First-principles data

| crystal | space group | case | experiment | theory | result |
|---|---|---|---|---|---|
| MoLaO3 | Pnma, #62 | - | - | Boltzmann equation in r2SCAN+U | share of the lattice thermal conductivity that is tunnelling between modes in r2SCAN+U at 300 K 7.17 %; mean width of the phonons, as a share of their frequency, in r2SCAN+U at 300 K 2.2 % |
| lithium dichromate | C2/c, #15 | - | - | r2SCAN meta-GGA | electronic permittivity 3.28; lowest optical vibration 58 cm⁻¹; highest vibration at Γ, with the longitudinal shift 1062 cm⁻¹ |
| SnAu2Sr2 | Immm, #71 | - | - | r2SCAN+rVV10 | net moment 0.00 μB per atom |
| ScPb | I41/amd | - | - | r2SCAN meta-GGA | density 8.64 g/cm³; energy above competing phases -3 meV/atom; cohesive energy 3.95 eV/atom; states at Fermi level 0.31 per eV per atom |
| Ti4MoSe4 | I4/m | - | - | r2SCAN meta-GGA | bulk modulus 95 GPa |
| Lu2TiO5 | Ama2 | - | - | r2SCAN meta-GGA | bulk modulus 143 GPa |
| Ca3UN4 | I4/mmm | - | - | r2SCAN meta-GGA | density 5.84 g/cm³; energy above competing phases 12 meV/atom; cohesive energy 5.36 eV/atom |
| Bi3SbS6 | P21/m, #11 | (30-1)-oriented surface | - | r2SCAN+rVV10 | surface energy 0.38 J/m² |
| ZnCu2SiSe3S | Cm, #8 | (221)-oriented surface | - | r2SCAN+rVV10 | surface energy 0.62 J/m² |
| KNbO(P2O7) | P21/c | - | volume 14.96 Å³/atom (diffraction) | r2SCAN meta-GGA | volume 15.0 Å³ per atom |
| Sn2CuDy | P4/nmm, #129 | - | - | r2SCAN meta-GGA | energy of formation -0.48 eV per atom |
| In2KSb2 | C2/m, #12 | - | - | r2SCAN+rVV10, for the best-conducting or the mean polarisation | photon energy at which transitions between bands give an ε2 of 1 for the best-conducting or the mean polarisation 0.86 eV |
| Os3TaSc2 | Cmmm, #65 | - | - | r2SCAN meta-GGA | density 14.34 g/cm³; energy above competing phases 7 meV/atom; cohesive energy 7.28 eV/atom; states at Fermi level 0.36 per eV per atom |
| Ti3C2N | Immm, #71 | - | - | phonons alone in r2SCAN, at 300 K | mean free path of electrons at 300 K in r2SCAN 9.1 nm |
| diiron arsenide | P4/nmm, #129 | - | volume 13.10 Å³/atom (diffraction) | r2SCAN meta-GGA | volume 14.0 Å³ per atom |
| scheelite-type zirconium silicate | - | temperature: 300, mass of: O, mass: 60.0 | - | Boltzmann equation in r2SCAN, with O's mass set to 60 | share of the lattice thermal conductivity that is tunnelling between modes at 300 K by the Boltzmann equation in r2SCAN, with one element's mass changed 2.95 %; share of the heat-carrying phonons' scattering that is by four-phonon collisions at 300 K by the Boltzmann equation in r2SCAN, with one element's mass changed 3.0 %; free path beyond which half of the heat is carried at 300 K by the Boltzmann equation in r2SCAN, with one element's mass changed 23.6 nm; lattice thermal conductivity along a at 300 K by the Boltzmann equation in r2SCAN, with one element's mass changed 14.11 W/(m K); lattice thermal conductivity along b at 300 K by the Boltzmann equation in r2SCAN, with one element's mass changed 14.11 W/(m K); lattice thermal conductivity along c at 300 K by the Boltzmann equation in r2SCAN, with one element's mass changed 9.46 W/(m K) |